Calculations on neutral H in an interstitial position in CN<sub>2</sub>Ta<sub>3</sub> (No. 187) (24-atom supercell) with revPBE yield a density of states within about 0.4 eV of the Fermi level of 0.328 states/eV per atom.

With DFT (r2SCAN), we obtain for BaCaMoO<sub>6</sub>Sr (No. 216) a density of 5.239 g/cm³, a mean distance to the nearest neighbour of 2.157 Å, a mean distance from Ba to its 12 nearest neighbours of 2.952 Å and a mean distance from Sr to its 12 nearest neighbours of 2.952 Å.

With DFT (PBEsol), we obtain for zirconium diarsenide (010) (No. 62) (film 3.6 angstroms in thickness) a density of states within about 0.2 eV of the Fermi level of 0.390 states/eV per atom.

With HSE06@PBE, we obtain for In6Se3Te2S (Cm) a theoretical band gap of 0.85 eV.

Calculations on platinum(IV) fluoride (110) (No. 43) (film 6.8 angstroms in thickness) with AM05 (remark: doubtful: it includes the strain energy of another functional's geometry) yield a surface energy of 0.63 J/m².

Calculations on AgLi<sub>2</sub>P (0001) (No. 194) (film 11.4 angstroms in thickness) with DFT (PBEsol) yield a work function of 1.94 eV.

With DFT (PBE), we obtain for the (001) surface of GeSiO4 (P21) (14.1 Å film) an ionization potential of 8.07 eV.

Calculations on CGeSiSn (No. 156) with DFT (PBE) yield a volume of 19.0 Å³ per atom.

Calculations on neutral antisite Mg on the vanadium sublattice in magnesium metavanadate (No. 12) (27-atom host supercell, chemical potentials taken from the elemental phases) with DFT (PBEsol) yield a defect formation energy of 4.81 eV.

With DFT-LDA, we obtain for zinc-blende cadmium(II) telluride (110) (film 13.6 angstroms in thickness) an ionization potential of 5.38 eV. As measured, it has an ionisation energy of 5.8 eV ((110) face).

With DFT (PBEsol), we obtain for Pb6CdHgSe2Te6 (Imm2) an energy of mixing from Pb3HgSeTe3 and Pb3CdSeTe3 in the Amm2 structure of 0.203 meV/atom.

With WC, we obtain for the (100) surface of Nb2AsP (Imm2) (5.1 Å film) a work function of 4.31 eV.

Calculations on Al<sub>4</sub>As<sub>5</sub>Ga (11-20) (No. 160) (film 6.1 angstroms in thickness) with DFT (PBE) yield an electron affinity of 4.95 eV.

With PET-OMAD-S (machine-learned potential), we obtain for Ta substituting for Hf (site 1 of 2) in Hf3Si3P8 (Imm2) (1 in 6) a substitution energy of 0.76 eV.

Calculations on N on the O site in delafossite CoO<sub>2</sub>Pd (No. 166) (25% N doping) with WC yield a net spin moment of the cell of 0.539 μB and a largest spin moment on one atom of 0.383 μB.

With HSE06@PBE, we obtain for stannic sulfide (001) (No. 227) (film 7.9 angstroms in thickness) an electron affinity of 4.83 eV. Experimentally, SnS2 (2H polytype, hexagonal layered, P-3m1) has an electron affinity of 4.16 eV (single crystal, (001) face, 300 K, IPES and XPS secondary electron cut-off).